Calculated properties

Compound  Space group  experimental value  Method  Result
fingerite (Cu₁₁V₆O₂₆)  -  volume 11.49 Å³/atom (diffraction)  r2SCAN+U  V/N 11.5 Å^3/atom
orthorhombic ThNi₂Al  #51  -  r²SCAN  net spin moment 0.00 μB per atom
cubic Cu₂ZrSn(111) surface  #225  -  r²SCAN  work function Φ 4.81 eV
orthorhombic LuMnSn₂  #55  -  r²SCAN  calculated density 8.81 g/cc; decomposition energy ΔEd (compound minus competing phases) -21 meV atom⁻¹; E_coh 3.93 eV atom⁻¹; density of states at the Fermi level 0.46 per eV per atom
orthorhombic LaYO₃  #62  -  HSE  calculated lowest direct bandgap 6.33 eV
monoclinic Li₈La₄TiNb₇O₂₈  #6  -  r²SCAN  net spin moment 0.00 μB per atom
CrSb2  Pnnm  CrSb2 (I4/mcm): bulk modulus 77 GPa (synchrotron powder XRD in a diamond anvil cell)  r²SCAN  bulk modulus 67 GPa
Cu2CdSnSe3S  Cm  -  r²SCAN  formation energy from the elements -0.47 eV atom⁻¹
CaMgAg  Pnma  -  r²SCAN  formation energy from the elements -0.27 eV atom⁻¹
Cu2CdBr4  I-42m  -  r2SCAN+rVV10  net spin moment 0.00 μB per atom
rhombohedral Mg₄Rh₃Ag  #166  -  r²SCAN  mass fraction released as Mg in the first step 1.9 %
cubic Ti₃Co₅  #229  -  r²SCAN  formation energy from the elements -0.24 eV atom⁻¹